rVV10 run on Bi2OSeCl2 (Cm) (remark: doubtful: the result may have an error that comes from the set-up or the analysis) finished: highest Γ-point phonon frequency of the simulation cell = 379.1 cm-1
GGA-PBEsol run on HfSn2GeO8 (C2/m) finished: ε_s = 18
r²SCAN+SOC run on TaTiMoP3 (R3) finished: average DOS within approximately ±0.2 eV of the Fermi level = 0.148 states/eV per atom
r2SCAN meta-GGA run on ordered HfIn0.5Ga0.5 (P4/mmm) finished: volume per atom = 20 Å³ per atom
GGA-PBEsol run on Sc3GaAlN5 (R3m), +3% uniaxial strain along [0001] finished: lowest optical phonon frequency at Γ (imaginary shown as negative) = 55.98 cm-1, orientationally averaged electronic relative permittivity ε_r,∞ = 6.477, n_avg (long-wavelength limit, mean over directions) = 2.545, extraordinary minus ordinary refractive index = -0.068
HSE06 hybrid DFT run on Be2Au (Fd-3m), on the lattice of Be2Cu finished: calculated bandgap = 0.0 eV
DFT-LDA run on VWRhAu (Pmmm) (remark: without LO-TO splitting) finished: maximum zone-center phonon frequency (no LO-TO splitting) = 250 cm-1
rev-vdW-DF2 run on ordered Cd0.6Zn0.4Se0.6S0.2Te0.2 (Cm) finished: volume per atom = 27 Å³ per atom
r2SCAN meta-GGA run on FrScSe2 (P63/mmc) finished: calculated direct band gap = 2.198 eV
GGA-PBEsol run on Ta2VCu (P42/mmc) finished: volume per atom = 15 Å³ per atom
vdW-DF-cx run on wurtzite-derived Zn2PN3 (remark: doubtful: it includes the strain energy of another functional's geometry) finished: formation energy = -0.5 eV/atom
HSE06 hybrid DFT run on Sc2SnTe (C2/m) finished: volume per atom = 26 Å³ per atom
GGA-PBEsol run on pyrochlore Lu2Ti2O7, P = 4.5 GPa finished: volume per atom = 11 Å³ per atom
PET-OMat-S (machine-learned potential) run on AgCuCo2O4 (P-6m2) finished: elastic stiffness coefficient c44 = 21.23 GPa, Poisson's ratio (Voigt–Reuss–Hill average) = 0.344, polycrystalline longitudinal sound velocity = 5.785 km/s, polycrystalline transverse sound velocity = 2.824 km/s, Debye temperature Θ_D from the average sound velocity = 430.1 K
HSE06 hybrid DFT run on InVO4 (Cmcm), [010]–[001] shear strain: +1.5% finished: mean NN distance = 1.766 Å, minimum first-shell distance around O = 1.642 Å, largest O–ligand distance in the first coordination shell = 1.766 Å
r²SCAN+D3(BJ) run on T-YNbO4 finished: volume per atom = 12 Å³ per atom; vs experiment: YNbO4 (C2/c): volume = 12.36 Å³/atom (diffraction)
r2SCAN meta-GGA run on A15 Nb3Sn, +2% uniaxial deformation along [111] finished: calculated bandgap = 0.0 eV; vs experiment: unstrained Nb3Sn (A15, Pm-3n): band gap = 0 eV (a metal, no gap)
HSE06 hybrid DFT run on Na2SnTeO6 (R3), +2% uniaxial deformation along [0001] finished: calculated bandgap = 4.4 eV
rev-vdW-DF2 run on ordered AlP0.4Sb0.6 (R3m) (remark: doubtful: it includes the strain energy of another functional's geometry) finished: formation energy = -0.3 eV/atom
r2SCAN meta-GGA run on ordered CsSnBr1.25Cl1.75 (Pm) (remark: doubtful) finished: electron effective mass = 0.83 m_0
r2SCAN meta-GGA run on K2OsO2Br3Cl (Fmm2) finished: formation energy = -1.4 eV/atom
PBEsol+D3(BJ) run on Ca2CdCuGa6 (C222) finished: average DOS within approximately ±0.4 eV of the Fermi level = 0.263 states/eV per atom, ΔH_mix relative to CaCdGa3 (I-4m2) and CaCuGa3 (I-4m2) = -8.349 meV/atom
HISS run on Zn3Ga (P-1) finished: average DOS within approximately ±0.4 eV of the Fermi level = 0.219 states/eV per atom
OFR2 run on Ba-I finished: volume per atom = 62 Å³ per atom; vs experiment: volume = 63.44 Å³/atom (300 K, diffraction)
HSE06+BSE run on Sr2CdO3 (I4/mmm), P = 16 GPa finished: refractive index at λ = 589 nm from the Bethe–Salpeter equation = 2.167
GGA-PBEsol run on Sc6P3TeSe2 (C2/m) finished: volume per atom = 20 Å³ per atom
r2SCAN meta-GGA run on SrMg5Bi4 (P-3m1) finished: calculated bandgap = 0.6 eV
vdW-DF-C09 run on Li2ZnGeTe2Se2 (P1) finished: calculated bandgap = 1.2 eV
r2SCAN meta-GGA run on CoIn (Pm-3m), cell parameters taken from RhIn finished: mean NN distance = 2.775 Å, ⟨d_NN⟩ (Co site, 8-fold coordination) = 2.775 Å
HSE06 hybrid DFT run on Mg2LaYZn4In2 (C222) finished: polycrystalline longitudinal sound velocity = 4.239 km/s, polycrystalline transverse sound velocity = 2.355 km/s, Debye temperature Θ_D from the average sound velocity = 278.5 K
MACE-MPA-0 (machine-learned potential) run on InGa3P3Sb (R3m) finished: lowest optical phonon frequency at Γ (imaginary shown as negative) = 32.98 cm-1
r2SCAN meta-GGA run on PdNi3Ge2 (P4mm) finished: formation energy = -0.3 eV/atom